PBEsol predicts that In3S4 (space group #12) has a cell volume per atom of 22.2 Å³/atom. As measured, In3S4 (Fd-3m) has a volume of 22.02 Å³/atom (diffraction).
r²SCAN+D3(BJ) predicts that C10H8Cl2CuI2N2 (space group P-1) (+1.5% uniaxial strain along [100], other dimensions held) (remark: doubtful) has a conduction-band effective mass of 3.19 m0.